Simulation summary

crystal	space group	case	measured	method	result
InScAl2N4	P3m1	-	-	PBE	lattice constant a 3.334 Å; lattice constant c 10.75 Å; density 4.328 g/cm³; mean distance to the nearest neighbour 1.973 Å; shortest distance from Sc to its first shell of neighbours 2.052 Å; longest distance from Sc to its first shell of neighbours 2.146 Å
GeO₃Sn	C2/m	biaxially strained by -1.5% in the (001) plane	-	r2SCAN+D3(BJ)	lattice constant a 13.83 Å; lattice constant b 2.928 Å; lattice constant c 7.399 Å; density 5.907 g/cm³; mean distance to the nearest neighbour 1.928 Å; shortest distance from Sn to its first shell of neighbours 2.101 Å
HfVS4	P-3m1	-1% biaxial strain in the (0001) plane	-	PBE+D3(BJ)	lattice constant a 3.399 Å; lattice constant c 22.37 Å; density 5.309 g/cm³; mean distance to the nearest neighbour 2.442 Å; shortest distance from S to its first shell of neighbours 2.387 Å; longest distance from S to its first shell of neighbours 2.496 Å
AgF₇Ni₂	C2/c	-	-	PBE+U	lattice constant a 18.02 Å; lattice constant b 4.979 Å; lattice constant c 5.623 Å; β of the conventional cell 93.10 °
polar orthorhombic O₂Zr	-	biaxially strained by -1% in the (100) plane	O2Zr (Pca21): a = 5.26, b = 5.068, c = 5.077 Å (diffraction, on the paper's own axes); unstrained O2Zr (α, P21/c): density 5.68 g/cm³	PBEsol	lattice constant a 5.297 Å; lattice constant b 5.004 Å; lattice constant c 5.023 Å; density 6.148 g/cm³; mean distance to the nearest neighbour 2.059 Å; shortest distance from O to its first shell of neighbours 2.028 Å
TaSiC2	P63mc	+1.2% biaxial strain in the (0001) plane	-	PBEsol	lattice constant a 3.244 Å; lattice constant c 10.88 Å; density 7.807 g/cm³; mean distance to the nearest neighbour 1.968 Å; shortest distance from Si to its first shell of neighbours 1.936 Å; longest distance from Si to its first shell of neighbours 1.954 Å
O₇Ru₂Sr₃	I4/mmm	-	a = 3.88, c = 20.68 Å	PBEsol	lattice constant a 3.902 Å; lattice constant c 20.30 Å; density 6.199 g/cm³; mean distance to the nearest neighbour 2.107 Å
ReS₃SeSn	P3m1	at a pressure of 1 GPa	-	rVV10	lattice constant a 3.614 Å; lattice constant c 11.43 Å; density 6.163 g/cm³; mean distance to the nearest neighbour 2.544 Å; shortest distance from Sn to its first shell of neighbours 2.588 Å; longest distance from Sn to its first shell of neighbours 2.694 Å
Mo₂PS₂	R3̄m	at a pressure of 1.5 GPa	-	PBE+D3(BJ)	lattice constant a 3.112 Å; lattice constant c 27.57 Å; density 6.184 g/cm³; mean distance to the nearest neighbour 2.393 Å; shortest distance from S to its first shell of neighbours 2.354 Å; longest distance from S to its first shell of neighbours 2.354 Å
hexagonal Pd₂Si	-	uniaxial strain ∥ [11̄00]: -2.4%	unstrained Pd2Si (C22, P-62m): a = 6.49, c = 3.43 Å; unstrained Pd2Si (P-62m): density 9.6 g/cm³	r2SCAN	lattice constant a 6.377 Å; lattice constant c 3.549 Å; density 9.434 g/cm³; mean distance to the nearest neighbour 2.444 Å; shortest distance from Pd to its first shell of neighbours 2.387 Å; longest distance from Pd to its first shell of neighbours 2.865 Å
Co₃NiSi₄	R3	uniaxial strain ∥ [0001]: +2.4%	-	LDA	lattice constant a 6.138 Å; lattice constant c 7.786 Å; density 6.821 g/cm³; mean distance to the nearest neighbour 2.292 Å; shortest distance from Ni to its first shell of neighbours 2.305 Å; longest distance from Ni to its first shell of neighbours 2.707 Å
C₃W₂Zr₂	R3m	biaxially strained by +0.5% in the (0001) plane	-	r2SCAN	lattice constant a 3.181 Å; lattice constant c 30.58 Å; density 10.89 g/cm³; mean distance to the nearest neighbour 2.198 Å; shortest distance from W to its first shell of neighbours 2.112 Å; longest distance from W to its first shell of neighbours 2.140 Å
Sr2PbO4-type Cd₂O₄Sn	-	-	a = 5.546, b = 9.888, c = 3.193 Å (diffraction, on the paper's own axes)	PBE	lattice constant a 5.645 Å; lattice constant b 10.11 Å; lattice constant c 3.241 Å; density 7.317 g/cm³; mean distance to the nearest neighbour 2.157 Å
NbSnS4	-	sheet, -0.75% uniaxial strain in its plane, at right angles to a shortest lattice vector	-	PBEsol	lattice constant a 3.500 Å; lattice constant b 6.356 Å; mean distance to the nearest neighbour 2.480 Å; height between the outermost atoms 2.899 Å; shortest distance from S to its first shell of neighbours 2.452 Å; longest distance from S to its first shell of neighbours 2.608 Å
rock-salt ZrN	Fm-3m	-	a = 4.577 Å (fcc), density 7.3 g/cm³ (cubic, 293 K)	PBEsol	lattice constant a 4.552 Å; density 7.409 g/cm³; mean distance to the nearest neighbour 2.276 Å
LiBGeO4	I-4	+1.2% biaxial strain in the (001) plane	unstrained LiBGeO4 (I-4): a = 4.508 Å (powder XRD)	PBEsol	lattice constant a 4.564 Å; lattice constant c 6.818 Å; density 3.610 g/cm³; mean distance to the nearest neighbour 1.594 Å; shortest distance from O to its first shell of neighbours 1.476 Å; longest distance from O to its first shell of neighbours 1.476 Å
NbO₄V	Pmma	without spin polarization	-	PBEsol	lattice constant a 3.893 Å; lattice constant b 6.212 Å; lattice constant c 8.304 Å; density 3.437 g/cm³; mean distance to the nearest neighbour 1.852 Å
NbNiSi	F4̄3m	at a pressure of 4.5 GPa	-	LDA	lattice constant a 5.529 Å; density 7.063 g/cm³; mean distance to the nearest neighbour 2.394 Å; shortest distance from Nb to its first shell of neighbours 2.394 Å; longest distance from Nb to its first shell of neighbours 2.394 Å; change in volume -2.101 %
CrHfZr₂	Pmmm	biaxially strained by -2% in the (010) plane	-	PBEsol	lattice constant a 3.232 Å; lattice constant b 4.883 Å; lattice constant c 4.780 Å; density 9.090 g/cm³; mean distance to the nearest neighbour 2.885 Å; shortest distance from Cr to its first shell of neighbours 2.885 Å
GeO₂Sn	Cm	-	-	rev-vdW-DF2	lattice constant a 4.950 Å; lattice constant b 4.592 Å; lattice constant c 11.67 Å; density 5.597 g/cm³; mean distance to the nearest neighbour 2.055 Å; β of the conventional cell 91.50 °
CoCu₅Ni₄	P6̄m2	biaxially strained by -1.5% in the (0001) plane	-	PBEsol	lattice constant a 2.429 Å; lattice constant c 20.74 Å; density 9.583 g/cm³; mean distance to the nearest neighbour 2.429 Å; shortest distance from Cu to its first shell of neighbours 2.429 Å; longest distance from Cu to its first shell of neighbours 2.523 Å
Cr₂Tl	I4/mmm	biaxially strained by -3% in the (001) plane	-	PBEsol	lattice constant a 2.942 Å; lattice constant c 10.06 Å; density 11.76 g/cm³; mean distance to the nearest neighbour 2.517 Å; shortest distance from Cr to its first shell of neighbours 2.340 Å; longest distance from Cr to its first shell of neighbours 2.340 Å
kyawthuite (BiSbO4)	C2/c	-	b = 4.878 Å (single crystal, single-crystal XRD, on the paper's own axes)	PBEsol	lattice constant a 12.00 Å; lattice constant b 4.936 Å; lattice constant c 5.495 Å; density 8.368 g/cm³; mean distance to the nearest neighbour 2.020 Å; β of the conventional cell 105.8 °
CdDy₄Ni	F4̄3m	-	a = 13.432 Å (Guinier powder X-ray diffraction)	PBE	lattice constant a 13.46 Å